Calculated properties

| Formula | Space group | System | observed | Functional | Result |
|---|---|---|---|---|---|
| β-elemental tantalum | P4_2/mnm | - | Ta (P-421m): volume = 18.41 Å³/atom (diffraction) | EAM (force field) | volume 18 Å3/atom |
| HfZrO4 | P-4m2 | -2% biaxial strain in the (001) plane | - | SevenNet-0+D3(BJ) (machine-learned potential) | lowest zone-center optical phonon frequency (negative if imaginary) 94.64 cm^-1 |
| ScSe | Fm-3m | on the lattice of ScS | - | PBEsol | mean density of states in a window of roughly ±0.2 eV centred on E_F 0.472 states/eV per atom; average band velocity magnitude at E_F 7.880 10⁵ m/s; G_VRH 63.66 GPa; Young's modulus (Voigt–Reuss–Hill average) 168.9 GPa; elastic tensor component C11 405.2 GPa; elastic tensor component C12 40.43 GPa |
| Fe2Co5Pt3 | P3m1 | - | - | PBEsol | formation energy 0.1 eV per atom |
| Al2RhLi | Fm-3m | - | volume = 13.35 Å³/atom (diffraction) | PBEsol | volume 14 Å3/atom |
| HfSiO4 (hafnium(IV) silicate) | I4_1md | P = 20 GPa | HfSiO4 (amorphous) at ambient pressure: band gap = 6.0 eV | PBE | calculated VBM–CBM gap 3.5 eV |
| LaGeAlTiO6 | F-43m | - | - | HSE06 | calculated VBM–CBM gap 4.1 eV |
| GaSbBr | P-3m1 | - | - | vdW-DF-C09 | volume 26 Å3/atom |
| SnSiO4 | I4_1md | - | - | PBEsol | harmonic mean of the directional hole effective masses 1.350 m0; G_VRH 87.28 GPa; Young's modulus (Voigt–Reuss–Hill average) 230.7 GPa; elastic tensor component C11 409.6 GPa; elastic tensor component C12 10.01 GPa |
| CoBrCl | - | sheet | - | HSEsol | total magnetic moment per atom 1.0 μB/atom |
| diamond cubic elemental silicon | Fd-3m | - | volume = 20.02 Å³/atom (298 K, diffraction) | LAK | volume 20 Å3/atom |
| Al2CoRu | P4/mmm | +2.25% [110]/[001] shear strain | - | r2SCAN | mean density of states in a window of roughly ±0.2 eV centred on E_F 0.479 states/eV per atom; average band velocity magnitude at E_F 4.577 10⁵ m/s; total energy per atom referenced to zero strain 2.666 meV per atom; tangential stress 3.086 GPa |
| Na2AsF | P-6m2 | P = 5 GPa | - | PET-OMat-S (machine-learned potential) | volume 18 Å3/atom |
| NaInO | P4/mmm | - | - | PBEsol | D_calc 5.128 g/cc; average nearest-neighbor distance 2.271 angstrom; a 3.347 angstrom; unit cell dimension c 4.445 angstrom; mean distance between the sodium site and the 2 closest atoms 2.367 angstrom |
| ZrHf3N4 | P-1 | C2/m-type order, 42% pairs of dissimilar atoms | - | LDA | mean density of states in a window of roughly ±0.4 eV centred on E_F 0.288 states/eV per atom |
| CdSnO3 (cadmium metastannate) | C2/m | - | CdSnO3 (perovskite structure, Pnma): longitudinal speed of sound = 6.33 km/s (polycrystal), transverse speed of sound = 3.38 km/s (polycrystal) | MACE-MPA-0 (machine-learned potential) | G_VRH 25.56 GPa; Young's modulus (Voigt–Reuss–Hill average) 70.37 GPa; ν_VRH 0.376; aggregate compressional wave velocity V_P 4.490 km s⁻¹; aggregate shear-wave velocity V_S 1.999 km s⁻¹; elastic Debye temperature θ_D 275.4 K |
| TaW2MoSe8 | Pmm2 | - | - | GFN1-xTB (tight binding) | mean density of states in a window of roughly ±0.4 eV centred on E_F 0.286 states/eV per atom; G_VRH 32.30 GPa; Young's modulus (Voigt–Reuss–Hill average) 80.71 GPa |
| BaTiTe3 | P63/mmc | - | - | WC | lowest zone-center optical phonon frequency (negative if imaginary) -65.26 cm^-1 |
| NbTiN2 | I4_1/amd | - | - | r2SCAN | mean density of states in a window of roughly ±0.2 eV centred on E_F 0.451 states/eV per atom; ΔE relative to C2/m 2.28 meV per atom |
| InScYN3 | P3m1 | (0001) in-plane biaxial strain of -3% | - | PBE | lowest zone-center optical phonon frequency (negative if imaginary) 102.7 cm^-1; average ε_∞ 9.319 |
| KNbO3 (potassium metaniobate) | Pm-3m | - | C11 = 255 GPa (cubic, high-temperature cubic phase), C12 = 80 GPa (cubic perovskite), C44 = 90 GPa (cubic, high-temperature cubic phase) | PBEsol | G_VRH 120.4 GPa; Young's modulus (Voigt–Reuss–Hill average) 298.4 GPa; elastic tensor component C11 418.4 GPa; elastic tensor component C12 77.01 GPa; elastic tensor component C44 95.02 GPa |
| PbF4 | I4/mmm | - | - | HSEsol | calculated direct gap E_g,dir 3.999 eV |
| Ga3Sn5 | C2/m | in the unit cell of In5Ga3 | - | PBE | N(E_F) 0.485 states/eV per atom |
| FeSi-type ruthenium monosilicide | - | - | - | r2SCAN | B_0 223 GPa |
| AlSi2NbO8 | I-4m2 | - | - | TASK | conduction-band effective mass 1.87 m0 |
| Ba2ZrTiO6 | Fm-3m | - | - | PBE | average ε_∞ 5.637; static refractive index n(0) averaged over directions 2.374; double refraction (n_e − n_o) 0.000 |
| Mo3VS8 | Imm2 | +1.5% uniaxial strain along [001], other dimensions held | - | PBE+D3(BJ) | average nearest-neighbor distance 2.378 angstrom; min. S–1NN distance 2.340 angstrom; maximum first-shell bond length around sulfur 2.411 angstrom |
| InCa | I4/mmm | - | - | LDA | calculated VBM–CBM gap 0.0 eV |
| 2H-gallium monoarsenide | - | +6.75% [11-20]/[1-100] shear strain | unstrained GaAs (phase not stated): band gap = 1.42 eV (298 K, direct, intrinsic) | rSCAN | calculated VBM–CBM gap 0.6 eV |
| Ga5P2As3 | I-4m2 | +1% axial strain along [100] at fixed cross-section | - | vdW-DF-C09 | harmonic mean of the directional hole effective masses 0.094 m0 |
| NbTa2TiC4 | C2/m | - | - | PET-MAD-S 1.6 (machine-learned potential) | lowest zone-center optical phonon frequency (negative if imaginary) 105.2 cm^-1 |
| Zr6AlSb | C2/m | -2% biaxial strain in the (001) plane | - | PBEsol | calculated VBM–CBM gap 0.0 eV |